{"compound": "D022 TaAl₃", "space_group": "#139", "system": "(001) plane strained biaxially by +1%", "method": "PBEsol", "remark": "without LO-TO splitting", "maximum zone-center phonon frequency (no LO-TO splitting) [1/cm]": 346}
{"compound": "Ti3SSe5", "space_group": "P3m1", "method": "rVV10", "remark": "without LO-TO splitting", "maximum zone-center phonon frequency (no LO-TO splitting) [1/cm]": 328}
{"compound": "cubic C", "space_group": "#227", "system": "applied [001]–[110] shear of +1.12%", "method": "HISS", "remark": "without LO-TO splitting", "maximum zone-center phonon frequency (no LO-TO splitting) [1/cm]": 1445, "observed": "unstrained C (diamond, Fd-3m): highest zone-centre phonon = 1332 cm⁻¹ (single crystal, T2g, Raman)"}
{"compound": "tetragonal ordered Zr₀.₅Ti₀.₅PtSi", "space_group": "#115", "system": "(001) plane strained biaxially by -1.5%", "method": "r2SCAN", "remark": "without LO-TO splitting", "maximum zone-center phonon frequency (no LO-TO splitting) [1/cm]": 349}
{"compound": "hexagonal mercury zinc sulfide HgZn₂S₃", "space_group": "#186", "method": "PBEsol", "remark": "without LO-TO splitting", "maximum zone-center phonon frequency (no LO-TO splitting) [1/cm]": 337}
{"compound": "monoclinic aluminum yttrium oxide AlYO₃", "space_group": "#11", "method": "r2SCAN", "remark": "without LO-TO splitting", "maximum zone-center phonon frequency (no LO-TO splitting) [1/cm]": 758}
{"compound": "Ca2BN2H", "space_group": "R-3m", "method": "PBEsol", "remark": "without LO-TO splitting", "maximum zone-center phonon frequency (no LO-TO splitting) [1/cm]": 1770}
{"compound": "tetragonal PbTiO3", "space_group": "P4mm", "method": "PBEsol", "remark": "without LO-TO splitting", "maximum zone-center phonon frequency (no LO-TO splitting) [1/cm]": 677, "observed": "highest zone-centre phonon = 626.8 cm⁻¹ (tetragonal perovskite, ceramic, 300 K, unpolarised Raman)"}
{"compound": "Ti2TaMoNb2C6", "space_group": "C2", "system": "-0.5% biaxial strain in the (001) plane", "method": "PET-MAD-S 1.6 (machine-learned potential)", "remark": "without LO-TO splitting", "maximum zone-center phonon frequency (no LO-TO splitting) [1/cm]": 682}
{"compound": "tetragonal ordered AlP₀.₇₅As₀.₂₅", "space_group": "#121", "system": "uniaxially strained by -1.2% along [001]", "method": "PBEsol", "remark": "without LO-TO splitting", "maximum zone-center phonon frequency (no LO-TO splitting) [1/cm]": 430}
{"compound": "tetragonal ordered InP₀.₆As₀.₄", "space_group": "#119", "method": "GFN1-xTB (tight binding)", "remark": "without LO-TO splitting", "maximum zone-center phonon frequency (no LO-TO splitting) [1/cm]": 349}
{"compound": "MnFe2Ni3", "space_group": "P4/mmm", "method": "PBEsol", "remark": "without LO-TO splitting", "maximum zone-center phonon frequency (no LO-TO splitting) [1/cm]": 265}
{"compound": "tetragonal intermetallic TiRh₂Pd", "space_group": "#123", "method": "PBEsol", "remark": "without LO-TO splitting", "maximum zone-center phonon frequency (no LO-TO splitting) [1/cm]": 235}
{"compound": "tetragonal intermetallic LaAg₂Al₂", "space_group": "#139", "system": "uniaxially strained by +3% along [110]", "method": "MACE-MPA-0 (machine-learned potential)", "remark": "without LO-TO splitting", "maximum zone-center phonon frequency (no LO-TO splitting) [1/cm]": 302}
{"compound": "tetragonal ordered Ga₀.₂In₀.₈P₀.₄As₀.₆", "space_group": "#119", "method": "r2SCAN", "remark": "without LO-TO splitting", "maximum zone-center phonon frequency (no LO-TO splitting) [1/cm]": 325}
{"compound": "orthorhombic intermetallic Ti₂Fe", "space_group": "#63", "method": "r2SCAN", "remark": "without LO-TO splitting", "maximum zone-center phonon frequency (no LO-TO splitting) [1/cm]": 311}